TiBaO3 (space group No. 221), on the lattice of PbTiO3 | GW (G0W0 from PBE) | calculated E_g^dir: 3.281 eV [expt.: unstrained TiBaO3 (Pm-3m): band gap 3.41 eV (thermal gap from high-temperature equilibrium conductivity (above 600 C), conductivity minimum vs PO2)]
PtNiO4, freestanding sheet, +2% biaxial strain in its plane | PBE | calculated E_g^dir: 0.568 eV
cubic antiperovskite Na3OCl, +2% biaxial strain in the (001) plane | HSE06 | calculated E_g^dir: 3.631 eV
InGaSnO5 (space group P2/m), -4.5% biaxial strain in the (001) plane, other dimensions held | PBE | calculated E_g^dir: 1.935 eV
B1 NaCl | GW (G0W0 from PBE) | calculated E_g^dir: 7.956 eV [expt.: band gap 8.6 eV (NaCl structure)]
ZnLiCsF4 (space group No. 123), at 8 GPa | mBJ | calculated E_g^dir: 7.494 eV
Ta2Mg4Se9 (space group No. 165) | PBE | calculated E_g^dir: 0.503 eV
YAlO3 (space group No. 156), +2% biaxial strain in the (0001) plane, other dimensions held | PBEsol | calculated E_g^dir: 2.705 eV
Si2GeSn (space group No. 115), +1% biaxial strain in the (110) plane | mBJ | calculated E_g^dir: 0.817 eV
ZnMgSe2 (space group No. 166), at 0.5 GPa | LDA | calculated E_g^dir: 0.561 eV
NbTaO5 (space group No. 25), +1% biaxial strain in the (001) plane | PBEsol | calculated E_g^dir: 2.168 eV
Mg3GeO4 (space group No. 8), at 9 GPa | HSE06@PBE | calculated E_g^dir: 3.994 eV
Al4SeS3 (space group P3m1) | PBE+D3(BJ) | calculated E_g^dir: 2.377 eV
cubic PbHfO3 (space group Pm-3m) | LDA | calculated E_g^dir: 2.354 eV [expt.: PbHfO3 (perovskite, Pbam): band gap 3.4 eV (optical measurement)]
TaYO4 (space group No. 115), at 2 GPa | HSEsol | calculated E_g^dir: 4.279 eV [expt.: TaYO4 (C2/c) at ambient pressure: optical gap 5.0 eV (single crystal, absorption edge from Tauc plots of polarized transmittance)]
cubic SbRb3 | SCAN | calculated E_g^dir: 1.166 eV [expt.: band gap 1.0 eV (β)]
pyrite-type TiO2 (space group Pa-3), at 8 GPa | TPSS | calculated E_g^dir: 1.831 eV [expt.: TiO2 (anatase, I41/amd) at ambient pressure: smallest direct gap 3.98 eV (experiment quoted from earlier work)]
Y2AlGaN4 (space group R3m), on the lattice of Y2ScGaN4 | revTPSS | calculated E_g^dir: 1.259 eV
PbTiSr2O6 (space group No. 123) | PBE0 | calculated E_g^dir: 2.686 eV
Tl5Cl9 (space group No. 167), at 6 GPa | r²SCAN | calculated E_g^dir: 1.968 eV
rutile SnO2 (space group No. 136) | HSE06@PBE | calculated E_g^dir: 2.716 eV [expt.: band gap 3.7 eV (n-type)]
calcite CaCO3 (space group R-3c), +0.8% biaxial strain in the (0001) plane | PBE | calculated E_g^dir: 5.216 eV
ScGe2SbTe5 (space group P3m1), -0.5% uniaxial strain along [1-100] | LDA | calculated E_g^dir: 0.408 eV
zinc-blende AlP (space group No. 216), +3% biaxial strain in the (111) plane | r²SCAN | calculated E_g^dir: 3.059 eV [expt.: unstrained AlP (F-43m): smallest direct gap 3.6 eV (298 K, at zone centre)]